Computed values

| formula | symmetry | system | functional | remark | result | expt. |
|---|---|---|---|---|---|---|
| rhombohedral bismuth aluminum oxide (BiAlO3) | #160 | uniaxially strained by +1.5% along [11-20] | PW91 | - | calculated band gap 2.44 eV | - |
| rhombohedral lithium tantalum niobium oxide (Li2TaNbO6) | #146 | applied [11-20]–[0001] shear of +0.75% | DFT (LDA) | - | hole mass (harmonic mean over directions) 1.862 m_e | - |
| monoclinic Pd3Ni5 intermetallic | #6 | (001) biaxial strain, ε = +2.4% | AM05 | - | magnetic moment 0.55 μB/atom | - |
| Ta6NbC7 | R-3m | at 12 GPa | DFT-PBEsol | - | density of states within about 0.4 eV of the Fermi level 0.302 states/eV per atom | - |
| orthorhombic scandium aluminum nitride (Sc3AlN4) | #47 | - | GW (G0W0 from PBEsol) | - | calculated band gap 1.21 eV | - |
| δ-Ni5Ga3 | - | uniaxially strained by +3% along [100] | WC | - | volume 11.6 Å³/atom | unstrained Ni5Ga3 (Cmmm): volume 11.92 Å³/atom (diffraction) |
| Sn5Si3 | P-43m | - | DFT-PBE | - | bulk modulus 48 GPa | - |
| orthorhombic hafnium zirconium oxide (HfZr3O8) | #71 | - | DFT-PBE | - | volume 13.0 Å³/atom | - |
| Zr5AgSn3 | P63/mcm | - | SevenNet-l3i5 (machine-learned potential) | - | volume 22.1 Å³/atom | - |
| CrSnNbO6 | R3 | - | PBE+U | - | largest spin moment on one atom 1.220 μB | - |
| monoclinic Li4HfCO6 | #5 | - | r2SCAN+rVV10 | - | calculated band gap 5.02 eV | - |
| platinum | - | - | DFT-PBE | doubtful | bulk modulus 246 GPa | bulk modulus 288.4 GPa (extrapolated to 0 K) |
| L21-TiNi2Al | - | - | MACE-MPA-0 (machine-learned potential) | - | lowest optical phonon at the zone centre (negative if imaginary) 132.7 cm⁻¹ | - |
| ScGe2SbSe5 | - | nanosheet | DFT-PBEsol | - | lattice constant a 3.926 Å; mean distance to the nearest neighbour 2.730 Å; height between the outermost atoms 12.97 Å; shortest distance from Se to its first shell of neighbours 2.604 Å; longest distance from Se to its first shell of neighbours 2.974 Å | - |
| Cu2ZnSnS3Se | P1 | +1.2% uniaxial strain along [010] | DFT-PBEsol | - | volume 20.3 Å³/atom | - |
| orthorhombic SnSiGe2 | #42 | (001) biaxial strain, ε = +3% | PET-OMAD-S (machine-learned potential) | - | energy relative to the unstrained cell 14.21 meV/atom; mean in-plane stress, positive in tension 2.750 GPa | - |